DFT results

Crystal  Space group  Method  Bulk modulus K [GPa]  experimental value
HfNi2GaAs  I4mm, tetragonal  MACE-MPA-0 (machine-learned potential)  151  -
rock-salt PbSe  Fm-3m  PET-MAD-S 1.6 (machine-learned potential)  47  bulk modulus 47.9 GPa (rock salt, 298 K, high-pressure neutron powder diffraction)
SnGeSeS3  P1, triclinic  PET-OMat-S (machine-learned potential)  13  -
fluorite-type NiSi2  -  r2SCAN meta-GGA  160  -
Fe2Pt3PdNi2  Cmmm, orthorhombic  EAM (force field)  205  -
Rb4ClF3  Pm-3m, cubic  SevenNet-0 (machine-learned potential)  19  -
MgZnGe2O6  R3, rhombohedral  rigid-ion Morse (force field)  189  -
MgAl7  P-6m2, hexagonal  DFT (PBE)  67  -